Calculated properties

Crystal  Symmetry  Functional  Cell volume per atom [Å³ per atom]  lab value
InCu2Sb  P-6m2  PBE  19.2  -
antiperovskite La3InN  #221  PBEsol  26.0  volume = 26.96 Å³/atom (diffraction)